- Sc4CuAu3 in R-3m: DFT (r2SCAN) mean atomic volume 18.9 Å³ per atom
- AlTiHf$_2$ in #123: DFT (r2SCAN) mean atomic volume 19.0 Å³ per atom
- RuCd$_2$Na$_3$O$_6$ in #12: DFT (r2SCAN) mean atomic volume 12.3 Å³ per atom
- CsTlTcBr6 in C2: r2SCAN+rVV10 mean atomic volume 39.4 Å³ per atom
- TbPS in #62: DFT (r2SCAN) mean atomic volume 20.1 Å³ per atom
- ULi$_4$S$_4$ in #12: DFT (r2SCAN) mean atomic volume 20.8 Å³ per atom
- Sc$_6$PS$_2$ in #12: DFT (r2SCAN) mean atomic volume 21.2 Å³ per atom
- Y5MgAu4 in P4/mmm: DFT (r2SCAN) mean atomic volume 24.0 Å³ per atom
- La$_6$P$_3$SeS$_2$ in #12: r2SCAN+rVV10 mean atomic volume 26.9 Å³ per atom
- LaPr2N3 in Immm: DFT (r2SCAN) mean atomic volume 18.0 Å³ per atom
- V6IrAu in Pm-3: DFT (r2SCAN) mean atomic volume 13.8 Å³ per atom
- C$_{21}$H$_{15}$BiO$_6$ in #146: r2SCAN+rVV10 mean atomic volume 9.8 Å³ per atom [measured: volume = 10.52 Å³/atom (295 K, diffraction)]
- C17H13ClFNO3 in P-1: r2SCAN+rVV10 mean atomic volume 10.1 Å³ per atom
- Ba4As2S in Fd-3m: r2SCAN+rVV10 mean atomic volume 43.6 Å³ per atom
- Al$_3$MoSc$_2$ in #166: DFT (r2SCAN) mean atomic volume 18.1 Å³ per atom
- BiMg$_2$Sc in #123: DFT (r2SCAN) mean atomic volume 23.3 Å³ per atom
- Al$_4$NiThSi$_2$ in #123: DFT (r2SCAN) mean atomic volume 17.1 Å³ per atom
- Sn2H3CPO3Cl2 in P-1: r2SCAN+rVV10 mean atomic volume 15.9 Å³ per atom [measured: volume = 16.33 Å³/atom (293 K, diffraction)]
- HfSbS in C2/m: DFT (r2SCAN) mean atomic volume 23.6 Å³ per atom
- CuNiYSi$_2$ in #119: DFT (r2SCAN) mean atomic volume 15.2 Å³ per atom
- AlCoY in #62: DFT (r2SCAN) mean atomic volume 17.9 Å³ per atom
- FeMn$_7$Ca$_3$Sr$_5$O$_{24}$ in #8: r2SCAN+U mean atomic volume 10.8 Å³ per atom
- Ru$_2$BaO$_6$ in #55: DFT (r2SCAN) mean atomic volume 12.9 Å³ per atom
- Al$_2$MoTi in #123: DFT (r2SCAN) mean atomic volume 15.4 Å³ per atom
- C$_{21}$H$_{12}$ClN$_3$O in #2: r2SCAN+rVV10 mean atomic volume 11.0 Å³ per atom
- VMgBaF$_6$ in #163: r2SCAN+U mean atomic volume 15.6 Å³ per atom
- sainfeldite (Ca$_5$(HAsO$_4$)$_2$(AsO$_4$)$_2$·4H$_2$O): DFT (r2SCAN) mean atomic volume 11.8 Å³ per atom [measured: volume = 11.96 Å³/atom (diffraction)]
- Sr2Ca7 in P-62m: DFT (r2SCAN) mean atomic volume 46.0 Å³ per atom
- MnCrSc in #24: DFT (r2SCAN) mean atomic volume 18.0 Å³ per atom
- InFe$_2$Zr$_6$ in #71: DFT (r2SCAN) mean atomic volume 20.8 Å³ per atom
- RbLiPuO3 in P21/m: DFT (r2SCAN) mean atomic volume 16.9 Å³ per atom
- La$_{15}$Ge$_9$O in #186: DFT (r2SCAN) mean atomic volume 29.2 Å³ per atom